DFT results

SrSiO3 (space group Pm-3m)
functional: the RPA on formation and cohesion (on r2SCAN's orbitals)
cohesive energy E_coh from ACFDT-RPA: 5.73 eV atom⁻¹
ΔEf^RPA: -3.06 eV atom⁻¹
measured: SrSiO3 (C2/c): formation enthalpy = -1633.9 kJ/mol (298 K)

InN (space group F-43m)
functional: the RPA on formation and cohesion (on r2SCAN's orbitals)
remark: from fcc In
ΔEf^RPA: -0.028 eV atom⁻¹
measured: InN (P63mc): formation enthalpy = -4.8 kcal/mol (298 K)

Ti2Ni2Be15 (space group R-3m)
functional: DFT (r2SCAN)
magnetization M: 0.0 μB per atom

Mg₂N₄SiSn (110) (space group I-42m, no. 121)
functional: DFT (r2SCAN)
remark: may be polar
surface energy γ: 2.3 J/m²

Cd2Ge2Sb3N (space group C2), (10-1) surface
functional: DFT (PBEsol)
ionization potential (IP): 4.3 eV

CoSiZr (210) (space group Pnma, no. 62)
functional: DFT (r2SCAN)
surface energy γ: 2.2 J/m²

SrCaSi (space group Pnma)
functional: diffusion Monte Carlo on cohesion (with LDA's fixed nodes, against r2SCAN)
change in cohesive energy on going from DFT to diffusion QMC: -0.15 eV atom⁻¹

Cu₂NiO₃ (space group Pmmn, no. 59)
functional: r2SCAN+DMFT at 600 K, paramagnetic
largest instantaneous local magnetic moment along one axis from DMFT: 1.89 μB
max. long-lived local moment mz (DMFT, PM phase): 1.86 μB
DMFT bandgap Eg in the PM phase: 2.7 eV

B₆BaNi₁₂ (space group R-3m, no. 166)
functional: DFT (r2SCAN)
shear modulus: 98.2 GPa
Young's modulus (Y): 248 GPa

cubic perovskite strontium cobaltite (space group Pm-3m, no. 221)
functional: DFT (r2SCAN)
largest atom-resolved magnetic moment: 2.28 μB
magnetic polarization J: 0.64 T
spin polarization ratio at the Fermi energy (absolute value): 62 %
min(E_non-FM) − EFM: 35 meV per magnetic atom
measured: ordered moment = 2.5 μB (cubic perovskite, single crystal, for Co, high-pressure synthesis), saturation moment per atom = 0.5 μB (cubic perovskite)

Al₂GeMgN₄ (space group Pmn2₁, no. 31)
functional: hybrid DFT (HSE06)
calculated min. direct gap: 4.85 eV

MnCo4Ge6 (space group I-42m), (310) surface
functional: DFT (r2SCAN)
surface energy γ: 1.4 J/m²